[GGA-PBE] orthorhombic InGa4As3Sb2 [Imm2, no. 44] (remark: without LO-TO splitting): highest phonon wavenumber at q = 0 (without LO–TO splitting) = 242 cm-1
[GGA-PBEsol] ZrN [P63/mmc], neutral Zr vacancy, under +1.5% of biaxial strain in the (0001) plane, 36-atom cell, Zr-rich: E_f = 4.8 eV
[DFT-LDA] tetragonal ordered Cd0.5Zn0.5O [P4/mmm, no. 123], neutral Cd vacancy (VCd), 32-atom supercell, elemental reference states (remark: doubtful: it includes the strain energy of another functional's geometry): E_f = 3.6 eV
[PBEsol+D3] HgSnSe3 [P3m1] (remark: doubtful: it includes the strain energy of another functional's geometry): formation energy = -0.2 eV per atom
[HSE06@PBE] (001) tetragonal GeO2 surface, 5.8 Å slab: E_vac − E_VBM = 9.6 eV
[rev-vdW-DF2] alpha-PtO2 [P-3m1, no. 164], two-dimensional crystal, number of layers: 1: cleavage energy = 0.4 J/m²
[DFT-LDA] (100) orthorhombic ordered Mg0.5Cd0.5F2 surface [Cmmm, no. 65], 7.0 Å slab (remark: doubtful: it includes the strain energy of another functional's geometry): γ_surf = 0.8 J/m²
[GGA-PBE] cubic ordered In0.75Ga0.25N [P-43m, no. 215]: formation energy = 0.0 eV per atom
[GGA-PBE] VFeB2 [Amm2], (010) surface, 6.0 Å film: vacuum work function = 4.4 eV
[WC] fcc Ir [Fm-3m, no. 225], substitutional Fe (FeIr), 1/27 substitution: DOS within ~0.4 eV of E_F = 0.949 states/eV per atom, spin polarization near E_F = 4.41 %, total spin moment per cell = 1.643 Bohr magnetons, maximum atom-resolved spin moment = 2.327 Bohr magnetons
[GGA-PBEsol] tetragonal Zn4SnSiO8 [I-4, no. 82], neutral Cu at an interstitial site (Cu_i), 28-atom supercell, elemental reference states: E_f = 2.5 eV
[DFT-LDA] (11-20) rhombohedral BeSnAs2 surface [R3m, no. 160], 5.9 Å slab: average distance from each atom to its closest neighbor = 2.315 Å, slab thickness between the outermost nuclei = 4.524 Å, minimum nearest-neighbour distance = 2.188 Å
[MACE-MPA-0 (machine-learned potential)] trigonal HfZr2N3 [P-3m1, no. 164] (remark: without LO-TO splitting): highest phonon wavenumber at q = 0 (without LO–TO splitting) = 481 cm-1
[HSE06@PBE] (100) tetragonal Sr4As2O surface [I4/mmm, no. 139], 9.7 Å slab: E_vac − E_VBM = 3.0 eV
[GGA-PBE] CsI3 [Pnma]: calculated widest DOS gap near the Fermi level E_F = 2.084 eV, calculated HOMO-LUMO energy gap ΔE_HL = 1.865 eV [measured: band gap 1.79 eV (single crystal)]
[HSE06@PBE] (010) monoclinic Ga2S3 surface, 12.8 Å slab: E_vac − E_VBM = 6.6 eV
[MACE-MPA-0 (machine-learned potential)] InGaO3 [R3m]: Hill-averaged shear modulus G_H = 66.84 GPa, Hill-averaged Young's modulus = 175.8 GPa, elastic constant C11 = 245.4 GPa, elastic constant C12 = 138.2 GPa, elastic constant C13 = 103.7 GPa, elastic constant C33 = 244.8 GPa
[DFT-LDA] WS2 [P63/mmc], sheet, 1 layer: cleavage energy = 0.2 J/m²
[PET-OMat-S (machine-learned potential)] triclinic Al7P3SbAs3 [P1, no. 1]: formation energy = -0.5 eV per atom
[r²SCAN] (11-20) wurtzite InN surface [P63mc, no. 186], 3.6 Å slab: CBM depth below vacuum = 4.3 eV [measured: InN (P63mc): electron affinity 5.8 eV]
[DFT-LDA] SnGeSiN4 [Pm], neutral N vacancy (site 4 of 8), 28-atom cell: calculated HOMO-LUMO energy gap ΔE_HL = 0.000 eV
[PET-OMat-S (machine-learned potential)] tetragonal YSc2InN4 [I-4m2, no. 119], neutral Sc vacancy (VSc) (site 1 of 2), biaxially strained by -0.75% in the (001) plane, supercell of 40 atoms, pure-element chemical potentials: E_f = 8.1 eV
[GGA-PBEsol] cubic Nb6CdIn [Pm-3, no. 200]: K_0 = 168 GPa
[PET-MAD-S 1.6+D3(BJ) (machine-learned potential)] InScN2 [Pna21], (010) surface, 3.5 Å film: γ_surf = 1.6 J/m²